Computed values

intermetallic NpCo₂ (R3̄m) by SCAN+rVV10 (remark: doubtful) → net spin moment 0.02 μB/atom
Ti₂CoPt₂CuAl₂ (P4̄m2), +1.5% shear strain between [001] and [100] by GGA-PBEsol (remark: not the ground state) → net spin moment 0.23 μB/atom
L12-ordered CoPt₃, -0.75% uniaxial strain along [110] by r²SCAN → net spin moment 0.84 μB/atom [lab value: unstrained Co0.25Pt0.75 (Pm-3m): saturation moment per atom 0.61 μB]
CrAu5 (C2/m) by GGA-PBEsol → net spin moment 0.00 μB/atom
intermetallic Au₅Co (Cmmm), spins ferromagnetic by DFT-LDA → net spin moment 0.27 μB/atom
Ba2SrRuO6 (Fm-3m) by optB88-vdW → net spin moment 0.20 μB/atom
uranium palladium antimonide UPdSb₂ (P4/nmm), +1% biaxial strain in the (001) plane by PBEsol+SOC → net spin moment 0.00 μB/atom
ordered MoIn₀.₅Ga₀.₅O₄ (Imm2), +1.5% shear strain between [001] and [010] by GGA-PBEsol → net spin moment 0.15 μB/atom
intermetallic FeCo₉Pt₂ (P3m1) by GGA-PBEsol → net spin moment 1.51 μB/atom
intermetallic UPt₂Sn (P6₃/mmc), +1.6% biaxial strain in the (0001) plane by r²SCAN (remark: doubtful: the cell isn't fully relaxed) → net spin moment 0.49 μB/atom
CaFeTeO₆ (P312), spins 120° spiral by B3PW91 → net spin moment 0.00 μB/atom
intermetallic MnFePdNi (P2/m) by PBEsol+SOC (remark: not the ground state) → net spin moment 1.81 μB/atom
Cs2CrClBr5 (I4mm), spins alternating (110) planes by r2SCAN+SOC → net spin moment 0.00 μB/atom
hexagonal close-packed Ni, -1.5% uniaxial strain along [0001] by PBEsol+SOC → net spin moment 0.62 μB/atom [lab value: unstrained Ni (fcc, Fm-3m): saturation moment per atom 0.604 μB (0 K)]
ordered MnP₀.₂₅As₀.₇₅ (Pm), +1.2% uniaxial strain along [001] by GGA-PBEsol → net spin moment 0.76 μB/atom
ordered MoTaS₂.₅Te₁.₅ (P3m1) by PBEsol+SOC (remark: doubtful) → net spin moment 0.01 μB/atom